formula & symmetry & system & method & remark & maximum zone-center phonon frequency (no LO-TO splitting) [1/cm] & experiment \\
\hline
cubic indium monoarsenide & No. 216 & (001) biaxial strain, ε = +2% & revPBE & without LO-TO splitting & 190 & unstrained InAs (F-43m): highest zone-centre phonon 217 cm⁻¹ (at room temperature, by Raman scattering) \\
strontium lanthanum gallate & No. 107 & uniaxial strain ε = +2% along [110] & GGA-PBEsol & without LO-TO splitting & 631 & unstrained SrLaGaO4 (alloy, I4/mmm): highest zone-centre phonon 663.2 cm⁻¹ (300 K, infrared reflectance fit) \\
Cd₄S₅TeZn₂ & No. 156 & at a pressure of 1 GPa & PET-OMAD-S (machine-learned potential) & without LO-TO splitting & 330 & - \\
La₂LiRh₂ & No. 127 & - & GGA-PBEsol & without LO-TO splitting & 284 & - \\
GeTi & No. 186 & in the SnGe lattice & GGA-PBE & without LO-TO splitting & 196 & - \\
LiHgC12 & P6/mmm & - & GGA-PBE & without LO-TO splitting & 1387 & - \\
pyrochlore lutetium dititanate & No. 227 & - & GGA-PBEsol & without LO-TO splitting & 787 & - \\
Al2PAs & P-4m2 & on the lattice of Ga2PAs & rev-vdW-DF2 & without LO-TO splitting & 400 & - \\
BiSbSeTe₂ & - & isolated sheet & GGA-PBE & without LO-TO splitting & 173 & - \\
Pb2HfZrO6 & P4/mmm & at 9 GPa & MACE-MPA-0+D3(BJ) (machine-learned potential) & without LO-TO splitting & 822 & - \\
Gd2GeSi & Amm2 & - & PET-OMat-S (machine-learned potential) & without LO-TO splitting & 245 & - \\
MgCdSe2 & P3m1 & on the lattice of MgCdS2 & DFT-LDA & without LO-TO splitting & 361 & - \\
W2NiPt & Pmm2 & - & EAM (force field) & without LO-TO splitting & 185 & - \\
hafnium germanate & No. 12 & - & SevenNet-0+D3(BJ) (machine-learned potential) & without LO-TO splitting & 905 & - \\
GaIn₃Se₃Te & No. 6 & - & PET-MAD-S 1.6+D3(BJ) (machine-learned potential) & without LO-TO splitting & 255 & - \\
hexagonal-diamond Ge & P63/mmc & +3.6% biaxial strain in the (0001) plane, other dimensions held & GFN1-xTB (tight binding) & without LO-TO splitting & 200 & unstrained Ge (4-layer polytype, P63/mmc): highest zone-centre phonon 299 cm⁻¹ (powder, Raman) \\
lead(II) selenite & No. 11 & (001) biaxial strain, ε = -0.8% & rVV10 & without LO-TO splitting & 727 & - \\
AlBN₂ & No. 156 & uniaxial strain ε = +2.4% along [0001] & GGA-PBE & without LO-TO splitting & 965 & - \\
cadmium diiodide & - & isolated sheet & PET-OMat-S (machine-learned potential) & without LO-TO splitting & 137 & - \\
cubic tungstia & - & -3% uniaxial deformation along [110], cell otherwise fixed & GGA-PBEsol & without LO-TO splitting & 645 & - \\
Cd2LiGe & F-43m & - & GGA-PBE & without LO-TO splitting & 183 & - \\
HgMgSeTe & R3m & +4.5% shear strain between [11-20] and [0001] & GGA-PBEsol & without LO-TO splitting & 251 & - \\
WSSe & - & sheet, -0.8% biaxial strain in its plane & GGA-PBEsol & without LO-TO splitting & 422 & - \\
quartz (silicon(IV) oxide) & No. 154 & - & GGA-PBEsol & without LO-TO splitting & 1140 & highest zone-centre phonon 1157 cm⁻¹ (1.5 K, infrared reflectivity fit) \\